Substitutional nickel on the copper site in Pd<sub>4</sub>Cu in I4/mmm (1 in 5) was studied in hybrid DFT (HSE06), where its spin polarisation near the Fermi level equals -58.44 %, its net spin moment of the cell equals 7.687 μB and its largest spin moment on one atom equals 1.441 μB.
Within hybrid DFT (HSE06), the (110) surface of VSnS4 in Imma (9.8 Å film) (remark: doubtful) is found to have a spin polarisation near the Fermi level of 3.99 %.
Substitutional bromine on the sulfur site in Ni<sub>5</sub>GeS<sub>2</sub> in I4/mmm (1 in 8) was studied in DFT (r2SCAN), where its spin polarisation near the Fermi level equals -1.86 % and its largest spin moment on one atom equals 0.392 μB.
Within DFT (r2SCAN), the (010) surface of MnPt2Zn8 in Immm (3.5 Å film) (remark: not the ground state; doubtful) is found to have a spin polarisation near the Fermi level of -28.39 %.
Within hybrid DFT (HSE06), the (10-11) Zr<sub>6</sub>Mn<sub>7</sub> surface in R-3m (8.4 Å film) is found to have a spin polarisation near the Fermi level of -23.09 % and a largest spin moment on one atom of 3.752 μB.
A (100) film of MnAu3 (about 8 Å thick) was studied in HSE12s, where its spin polarisation near the Fermi level equals -27.24 % and its largest spin moment on one atom equals 4.721 μB.
Within rVV10, Sb<sub>2</sub>CrS<sub>6</sub> in P-1 (remark: doubtful: the average over energy may be far from the value at the Fermi level itself, and can even change the other way) is found to have a spin polarisation near the Fermi level of -9.80 %.
Within DFT-PBEsol, substitutional phosphorus on the nitrogen site (next to 3 Mg and 3 Ta) in Mg<sub>4</sub>Ta<sub>3</sub>MnN<sub>8</sub> in R-3m (1 in 16) (remark: doubtful: the cells may be in different spin or electronic states, so their differences needn't come from the stated change) is found to have a spin polarisation near the Fermi level of 11.97 %, a net spin moment of the cell of 3.183 μB and a largest spin moment on one atom of 3.057 μB.
Within DFT-PBEsol, PrAgSb<sub>2</sub> in P4/nmm is found to have a spin polarisation near the Fermi level of 86.37 % and a largest spin moment on one atom of 1.971 μB. In experiments on it, the ordered moment is 2.95 μB (for Pr, 1.4 K, neutron powder diffraction).
Within hybrid DFT (HSE06), the (100) Np<sub>2</sub>Pd<sub>2</sub>In surface in P4/mbm (3.8 Å film) (remark: not the ground state) is found to have a spin polarisation near the Fermi level of 48.11 % and a largest spin moment on one atom of 3.788 μB.
Substitutional tantalum on the vanadium site in VMo<sub>2</sub>S<sub>4</sub> in P-1 (1 in 4) was studied in TM, where its spin polarisation near the Fermi level equals -4.51 %, its net spin moment of the cell equals 0.874 μB and its largest spin moment on one atom equals 1.785 μB.
Within HSE12s, substitutional manganese on the titanium site in gamma-CuTi-type TiAg (1 in 16) is found to have a spin polarisation near the Fermi level of 0.66 %, a net spin moment of the cell of 5.076 μB and a largest spin moment on one atom of 4.553 μB.